First-principles data

At the r2SCAN level, a neutral Ti vacancy (site 1 of 4) in Ti9NbZn2 (P4/mmm) (24-atom cell) (remark: doubtful: the average over energy may be far from the value at the Fermi level itself, and can even change the other way) shows an electronic density of states near the Fermi level (within about 0.4 eV) of 1.214 states/eV per atom.
According to PBEsol, neutral antisite silver on the copper sublattice (site 3 of 3) in monoclinic Sn2NiCu3Ag2 (Pm, monoclinic) (32 atoms per supercell) has an electronic density of states near the Fermi level (within about 0.4 eV) of 0.364 states/eV per atom.
According to LDA, magnesium at the yttrium position in cubic YB6 (Pm-3m, cubic) (1 in every 8 substituted) has an electronic density of states near the Fermi level (within about 0.4 eV) of 0.123 states/eV per atom.
At the r2SCAN level, W substituting for Ta in TaNbMo2 (P4/mmm) (1 in 8) shows an electronic density of states near the Fermi level (within about 0.4 eV) of 0.637 states/eV per atom.
According to GAM, monoclinic Zn9Mg2Sr (C2/m, monoclinic) has an electronic density of states near the Fermi level (within about 0.4 eV) of 0.291 states/eV per atom.
At the v2-sregTM level, a neutral silver interstitial in monoclinic InSn2AgTe4 (P2/m, monoclinic) (32 atoms per supercell) shows an electronic density of states near the Fermi level (within about 0.4 eV) of 0.361 states/eV per atom.
At the HSE12s level, tetragonal Ni2Ta5Ti (P-4m2, tetragonal) shows an electronic density of states near the Fermi level (within about 0.4 eV) of 0.530 states/eV per atom.
At the mBEEF level, hexagonal Ga4Co2Zr3 (P-6, hexagonal) shows an electronic density of states near the Fermi level (within about 0.4 eV) of 0.517 states/eV per atom.
According to PBEsol, cubic WAl7Co8 (Fd-3m, cubic) (two solute atoms far from each other) has an electronic density of states near the Fermi level (within about 0.4 eV) of 0.571 states/eV per atom, a DOS spin polarization near E_F of 28.10 %, a M_tot per cell of 5.804 μ_B, a largest single-site spin moment (m_max) of 0.479 μ_B and an E_int of the pair (< 0 for attraction) of -0.104 eV.
According to PBEsol, FeZn2Al4Ga2 (Amm2) has an electronic density of states near the Fermi level (within about 0.4 eV) of 0.457 states/eV per atom.
According to r2SCAN, a neutral vacant sulfur site in monoclinic PtY4Se2S (P2/m, monoclinic) (32 atoms per supercell) has an electronic density of states near the Fermi level (within about 0.4 eV) of 0.596 states/eV per atom.
At the GAM level, a neutral Hf vacancy in HfRhSi (Pnma) (24-atom cell) shows an electronic density of states near the Fermi level (within about 0.4 eV) of 0.643 states/eV per atom.
At the HSE06 level, orthorhombic Bi4YLa3 (Cmmm, orthorhombic) shows an electronic density of states near the Fermi level (within about 0.4 eV) of 0.097 states/eV per atom.
According to HISS, phosphorus at the oxygen position (site 8 of 8) in orthorhombic Ti2NbHfO8 (Pmm2, orthorhombic) (1 in every 16 substituted) has an electronic density of states near the Fermi level (within about 0.4 eV) of 0.116 states/eV per atom.
At the LDA (VWN) level, L12 Fe3Ge shows an electronic density of states near the Fermi level (within about 0.4 eV) of 1.048 states/eV per atom, a DOS spin polarization near E_F of -52.06 % and a largest single-site spin moment (m_max) of 2.047 μ_B. When it is measured, the ordered moment is 2.2 μB (for Fe, by magnetisation measurements).
According to HSE06, rhodium at the zirconium position in tetragonal Zr2Si (I4/mcm, tetragonal) (1 in every 16 substituted) has an electronic density of states near the Fermi level (within about 0.4 eV) of 0.446 states/eV per atom.
At the r2SCAN level, the neutral carbon interstitial in orthorhombic CoV5 (Cmmm, orthorhombic) (36 atoms per supercell) shows an electronic density of states near the Fermi level (within about 0.4 eV) of 0.992 states/eV per atom.
According to PBEsol, orthorhombic Zr3CAs (Cmcm, orthorhombic) has an electronic density of states near the Fermi level (within about 0.4 eV) of 0.437 states/eV per atom.
At the r2SCAN+rVV10+SOC level, Hf substituting for Ti in Ti2Rh4Ni2B (I4/mmm) (1 in 8) shows an electronic density of states near the Fermi level (within about 0.4 eV) of 0.535 states/eV per atom.
At the r2SCAN level, phosphorus at the tin position (site 1 of 4) in trigonal Si3GeSn2 (P3m1, trigonal) (1 in every 12 substituted) shows an electronic density of states near the Fermi level (within about 0.4 eV) of 0.174 states/eV per atom.
At the PBEsol level, cadmium at the bismuth position in hexagonal Bi3Ca5 (P63/mcm, hexagonal) (1 in every 12 substituted) shows an electronic density of states near the Fermi level (within about 0.4 eV) of 0.390 states/eV per atom.
According to optB88-vdW, rhombohedral Ir3PdYb2 (R-3m, rhombohedral) has an electronic density of states near the Fermi level (within about 0.4 eV) of 0.714 states/eV per atom.
According to r2SCAN+SOC, La substituting for Sc (9-fold site) in Sc6Ru5Sn (C2/m) (1 in 12) has an electronic density of states near the Fermi level (within about 0.4 eV) of 0.424 states/eV per atom.
According to HSE03, silicon at the arsenic position (4-fold site) in orthorhombic Cu4AgCa2As3 (C222, orthorhombic) (1 in every 9 substituted) has an electronic density of states near the Fermi level (within about 0.4 eV) of 0.238 states/eV per atom.